First-principles data

NaSn2As2 (R-3m, No. 166); r²SCAN; net magnetic moment μ: 0.00 μB per atom
PbSiSe3 (P2_1/c, No. 14); r2SCAN+rVV10; net magnetic moment μ: 0.00 μB per atom
CuS8 (P21212); PBE; net magnetic moment μ: 0.00 μB per atom
Zr3Ru (I-42m); r²SCAN; net magnetic moment μ: 0.00 μB per atom
TiVMn (Imma, No. 74); PBEsol; net magnetic moment μ: 0.00 μB per atom
alpha-CrO(OH) (R3m, No. 160); PBE+U (remark: the magnetic order is undecided); net magnetic moment μ: 0.75 μB per atom
Be2MnO3 (Cmc2_1, No. 36); r2SCAN+U; net magnetic moment μ: 0.00 μB per atom
YbOsB2 (Pnma); r²SCAN; net magnetic moment μ: 0.00 μB per atom
Sc3Pt2Sn3 (P6_3/mcm, No. 193); r²SCAN; net magnetic moment μ: 0.00 μB per atom
LiCuVO4 (Imma, No. 74); r²SCAN; net magnetic moment μ: 0.00 μB per atom [measured: saturation moment per atom = 0.1643 μB (single crystal, in a saturating field, along c, 1.3 K, pulsed-field magnetisation)]
LiMnCoNi (F-43m, No. 216); PBE; net magnetic moment μ: 0.81 μB per atom
Ca2Pb (Fm-3m); PBE; net magnetic moment μ: 0.00 μB per atom
NbRuAs (F-43m, No. 216); PBEsol; net magnetic moment μ: 0.00 μB per atom
Li2CuP (P6_3/mmc, No. 194); r²SCAN; net magnetic moment μ: 0.00 μB per atom
elpasolite (K2NaAlF6); r2SCAN+U; net magnetic moment μ: 0.00 μB per atom
Zn2GeS4 (I-4); PBE; net magnetic moment μ: 0.00 μB per atom